First-principles data

When Cr3Si-type PtNb3 (-3% biaxial strain in the (110) plane, other dimensions held) is calculated with HSE06, the calculated electronic band gap is 0.00 eV. In the lab, unstrained PtNb3 (A15, Pm-3n) shows a band gap of 0 eV (a metal, no gap).
We ran RS-DDH on rhombohedral C12H12CrO6 [R3] (at 1 GPa) and found that its calculated electronic band gap is 5.78 eV.
When Ca3SiO [Pnma] is calculated with HSE06, the calculated electronic band gap is 0.65 eV. As measured, it has a band gap of 0.87 eV (powder, diffuse reflectance).
When tetragonal Al3ZnCo4 [P4/mmm] is calculated with HSE06, the calculated electronic band gap is 0.00 eV.